First-principles data

AgNi2GaF8 in Cmmm, neutral F vacancy (2-fold site), 24-atom cell / r2SCAN50 (remark: doubtful) / theoretical max. energy gap near E_F: 3.983 eV
triclinic CaGe2O5, arsenic at the germanium position (site 3 of 3), 1-in-8 replacement / DD-RSH-CAM (remark: doubtful) / theoretical max. energy gap near E_F: 2.836 eV
Cu3KRb2As2 in R-3m, neutral potassium interstitial, cell size N_atoms = 32 / PBEsol / theoretical max. energy gap near E_F: 0.802 eV / theoretical energy gap between occupied and unoccupied states: 0.000 eV
WSr3O6 in P21/c, magnesium at the strontium position (8-fold site), Mg doping level: 16.7% / GW (G₀W₀@r2SCAN) / theoretical max. energy gap near E_F: 5.016 eV / theoretical energy gap between occupied and unoccupied states: 5.016 eV
Ba2BO3Br in P-3m1, germanium at the boron position, 1-in-6 replacement / r2SCAN / theoretical max. energy gap near E_F: 1.919 eV / theoretical energy gap between occupied and unoccupied states: 1.231 eV
AuLaBaTe3 in Cmcm / LC-ωPBE / theoretical max. energy gap near E_F: 6.143 eV / theoretical energy gap between occupied and unoccupied states: 6.143 eV
MgGe2O5 in C2/c, antimony at the germanium position (4-fold site), 1-in-8 replacement / r2SCAN / theoretical max. energy gap near E_F: 1.579 eV / theoretical energy gap between occupied and unoccupied states: 0.186 eV
In7P3As4 in R3, Ge substituting for As (site 2 of 2), 1 in 8 / r2SCAN / theoretical max. energy gap near E_F: 0.369 eV / theoretical energy gap between occupied and unoccupied states: 0.000 eV
Al3P2As in Pm / HSE06 / theoretical max. energy gap near E_F: 1.980 eV / theoretical energy gap between occupied and unoccupied states: 1.980 eV
In5Ga2P6As in R3m, Al substituting for Ga (next to 4 P), 1 in 6 / HSE06 / theoretical max. energy gap near E_F: 0.986 eV / theoretical energy gap between occupied and unoccupied states: 0.986 eV
GaRbP in C2/m / optB88-vdW / theoretical max. energy gap near E_F: 0.433 eV / theoretical energy gap between occupied and unoccupied states: 0.433 eV
Ga3Al2BAs6 in P3m1 / PBE0 / theoretical max. energy gap near E_F: 1.509 eV / theoretical energy gap between occupied and unoccupied states: 1.509 eV
Zn2CdBeS4 in Cm / HSE06 / theoretical max. energy gap near E_F: 3.160 eV / theoretical energy gap between occupied and unoccupied states: 3.160 eV
In5P4Sb in I-4m2, sulfur at the phosphorus position (site 2 of 2), S doping level: 12.5% / r2SCAN / theoretical max. energy gap near E_F: 0.201 eV / theoretical energy gap between occupied and unoccupied states: 0.000 eV
LiNbO3-type ZnGeO3 in R3c, nickel at the zinc position, 1-in-8 replacement / PBEsol (remark: doubtful) / theoretical max. energy gap near E_F: 0.633 eV
SnBePAs in Cc, neutral arsenic vacancy, cell size N_atoms = 32 / HSE06 / theoretical max. energy gap near E_F: 0.706 eV / theoretical energy gap between occupied and unoccupied states: 0.000 eV
ZnCdSeTe in I212121 / LMBJ / theoretical max. energy gap near E_F: 1.873 eV / theoretical energy gap between occupied and unoccupied states: 1.873 eV
IrNiKCl6 in P312, neutral interstitial hydrogen, cell size N_atoms = 27 / HSE06 / theoretical max. energy gap near E_F: 3.418 eV / theoretical energy gap between occupied and unoccupied states: 3.418 eV / net magnetic moment of the simulation cell (spin only): 5 Bohr magnetons / largest on-site spin moment: 1.661 Bohr magnetons
antiperovskite SnCa3O in Pm-3m, copper at the calcium position, 1-in-21 replacement / r2SCAN / theoretical max. energy gap near E_F: 0.223 eV / theoretical energy gap between occupied and unoccupied states: 0.000 eV
PtTeSe4, lithium at the platinum position in a sheet, Li doping level: 25% / WC / theoretical max. energy gap near E_F: 0.763 eV / theoretical energy gap between occupied and unoccupied states: 0.000 eV
SrCaSn2Te4 in P2/m, neutral Sn-on-Te antisite (next to 2 Ca, 3 Sn and 1 Sr), 32-atom cell / DD-RSH-CAM (remark: doubtful: the moment doesn't fit the electron count, so bands are partly filled on this k-mesh) / theoretical max. energy gap near E_F: 1.045 eV / theoretical energy gap between occupied and unoccupied states: 0.000 eV / net magnetic moment of the simulation cell (spin only): 1 Bohr magnetons / largest on-site spin moment: 0.245 Bohr magnetons
SrS2 in C2/c / ωB97X / theoretical max. energy gap near E_F: 7.461 eV / theoretical energy gap between occupied and unoccupied states: 7.461 eV; vs experiment: SrS2 (C2/c): band gap 2.47 eV (nanostructure, diffuse reflectance)
Al3BP3As in Pmm2, antimony at the arsenic position, 1-in-4 replacement / M06-SX / theoretical max. energy gap near E_F: 1.118 eV / theoretical energy gap between occupied and unoccupied states: 1.118 eV
2H-MoTe2, selenium at the tellurium position, Se doping level: 6.25% / HSE06 / theoretical max. energy gap near E_F: 1.174 eV / theoretical energy gap between occupied and unoccupied states: 1.174 eV; vs experiment: undoped MoTe2 (2H, P63/mmc): band gap 0.88 eV (300 K, infrared measurement at ambient conditions)